First-principles data

- tetragonal NbP in I41md, tetragonal: PBE (remark: without LO-TO splitting) highest Γ-point phonon frequency 381 1/cm; vs measured: highest zone-centre phonon 391 cm⁻¹ (single crystal, Raman at room temperature)